Simulation summary

## Ni3ZnSi2 (P6/mmm, no. 191)
HSE06 hybrid DFT results
density of electronic states g(E) within roughly 0.2 eV on either side of the Fermi level: 0.351 states/eV per atom

## CdF2 (P42/mnm, no. 136)
r2SCAN+D4 results
maximum phonon frequency at Γ (simulation cell): 469.9 cm^-1

## CaTiZnGa (F-43m, no. 216)
DFT (PBEsol) results
magnetization M: 0.23 Bohr magnetons per atom

## NbNi2Al (P4/mmm, no. 123)
AM05 results
remark: without LO-TO splitting
highest optical phonon frequency at Γ: 333 cm^-1

## Ta2MoSe4Te2 (P3m1, no. 156), ε_[11-20] = -3.6%, uniaxial
r2SCAN+rVV10 results
calculated band gap: 0.00 eV

## HfNiGe (P63mc)
r2SCAN meta-GGA results
c-axis resistivity–mean free path product: 72.41 10⁻¹⁶ Ω m²

## YCo2BGe (I4mm, no. 107)
MS2 results
calculated band gap: 0.00 eV

## γ-GaSe, ε_[1-100] = -2%, uniaxial
r2SCAN meta-GGA results
calculated E_g (direct): 1.672 eV
experiment: unstrained GaSe (R3m): band gap 2.0 eV